First-principles data

monoclinic Cd₃In₂GaP₃Se₃ (#8) by LDA => calculated minimum vertical band gap 0.461 eV
tetragonal Zr₃RhNi₂ (#123) by HSE12s => calculated band gap 0.00 eV
MgZr2C (R3m) by rSCAN => calculated band gap 0.00 eV
monoclinic CaCd₂Sb₂ (#12) by PET-OMAD-S (machine-learned potential) => average volume per atom 27.8 Å^3/atom [experiment: CaCd2Sb2 (P-3m1): volume 28.44 Å³/atom (diffraction)]
monoclinic Ga₂Al₂PSb₂As (#5) by PBEsol => bulk modulus K 64 GPa
Sr2Cu2CoO2S2 (I4/mmm) by PBEsol => lowest optical-branch frequency at the BZ center (negative for an imaginary mode) 72.04 cm⁻¹
monoclinic Cu₂GeO₂ (#15) by r2SCAN => conduction-band effective mass 0.49 m_0
orthorhombic TaRuSi (#63) by MACE-MPA-0 (machine-learned potential) => Hill shear modulus 89.79 GPa, Young's modulus (Voigt–Reuss–Hill average) 240.6 GPa, Poisson's ratio (Hill) 0.340, vL (polycrystal) 5.684 km/s, transverse elastic wave velocity in the polycrystal 2.800 km/s, Debye temperature from elastic constants 379.6 K [experiment: TaRuSi (orthorhombic TiFeSi type, Ima2): Debye temperature 296 K (ceramic, calorimetric, low-temperature specific heat)]
trigonal CuRh₂ (#164) by PBEsol => average volume per atom 12.9 Å^3/atom
Sr2Ru4Si2AsP (Amm2), -2% uniaxial strain along [010] by AM05 => average volume per atom 17.6 Å^3/atom
rhombohedral In₂SeS (#160) by MACE-MPA-0 (machine-learned potential) => lowest optical-branch frequency at the BZ center (negative for an imaginary mode) 43.79 cm⁻¹
tetragonal Ta₃Tl (#123) by HSE06 (remark: without LO-TO splitting) => highest phonon wavenumber at q = 0 (without LO–TO splitting) 186 cm⁻¹
hexagonal La₂LuScO₆ (#187) by PBEsol (remark: without LO-TO splitting) => highest phonon wavenumber at q = 0 (without LO–TO splitting) 642 cm⁻¹
cubic BaNa₂Mg (#225) by SCAN => near-Fermi-level density of states (DOS, window half-width ≈ 0.2 eV) 0.997 states/eV per atom, ⟨vF⟩ 3.588 10⁵ m/s
W2Ta3 (C2/m) by HSE06 => Debye temperature from elastic constants 266.2 K [experiment: Ta0.60W0.40 (alloy, A2 (bcc), Im-3m): Debye temperature 291 K (calorimetric, low-temperature limit)]
CuAl2-type In2Cu (I4/mcm) by r2SCAN (remark: without LO-TO splitting) => highest phonon wavenumber at q = 0 (without LO–TO splitting) 165 cm⁻¹
MgPb4S5 (R-3m) by LDA => E_f -0.86 eV atom⁻¹
tetragonal Na₂HgSiS₄ (#121), in the unit cell of Na₂HgSiSe₄ by HISS => calculated band gap 2.29 eV
tetragonal Sr₂PBr (#141) by MS-B86bl => hole conductivity effective mass (directional harmonic mean) 0.918 m_0
trigonal In₃N₂As (#156) by r2SCAN => average volume per atom 19.2 Å^3/atom
triclinic Na₂InAlSeS₃ (#1) by DD-PBE0 => calculated minimum vertical band gap 4.139 eV
Mn4HgSeTe4 (I-4), on the lattice of Cd4HgSeTe4 by WC => magnetic moment per atom 2.00 μB/atom
monoclinic PtSSe (#12) by rVV10 => lowest optical-branch frequency at the BZ center (negative for an imaginary mode) 93.66 cm⁻¹
trigonal Cd₄Zn₂SSe₅ (#156) by PET-OMat-S (machine-learned potential) => lowest optical-branch frequency at the BZ center (negative for an imaginary mode) 24.10 cm⁻¹, average κL at room temperature 3.992 W m-1 K-1, κL perpendicular to c at room temperature 4.141 W m-1 K-1, c-axis lattice thermal conductivity at room temperature 3.695 W m-1 K-1, Tr(κL)/3 at room temperature with zero isotopic mass variance 4.085 W m-1 K-1
orthorhombic Co₃Ga₂Ge₂ (#71) by r²SCAN+rVV10 => calculated band gap 0.00 eV
PtNiSi (P4/nmm) by MACE-MPA-0 (machine-learned potential) => second-order elastic constant C44 28.98 GPa, Poisson's ratio (Hill) 0.402, vL (polycrystal) 4.606 km/s, transverse elastic wave velocity in the polycrystal 1.867 km/s, Debye temperature from elastic constants 268.6 K
hexagonal CaAuB (#187) by rVV10 => E_f -0.11 eV atom⁻¹
orthorhombic FeCoNiPt (#47) by AM05 => magnetic moment per atom 1.39 μB/atom [experiment: FeCoNiPt (alloy, Fm-3m): saturation moment per atom 1.452 μB (50 K, isothermal magnetization)]
hexagonal La2O3 (P-3m1), +1.5% uniaxial strain along [1-100] by r2SCAN => static k value 26.5 [experiment: unstrained La2O3 (hexagonal, P-3m1): static permittivity 30]
cubic BN (#216), under uniaxial strain of +2% in the [001] direction by r2SCAN => crystallographic density Dx 3.458 g/cc, mean distance to the closest neighbouring atom 1.570 Å, shortest center-to-vertex distance in the B coordination polyhedron 1.570 Å, distance from boron to the furthest atom in its first coordination sphere 1.570 Å, mean transverse strain ε_trans -0.326 % [experiment: unstrained BN (cubic, zincblende, F-43m): density 3.48 g/cm³ (theoretical density)]
tetragonal Cs₄KF₅ (#79) by PBEsol => average volume per atom 24.9 Å^3/atom
trigonal Ca₃S₂Se (#164), -3.6% (10-10) biaxial strain, out-of-plane dimension fixed by WC => calculated minimum vertical band gap 2.593 eV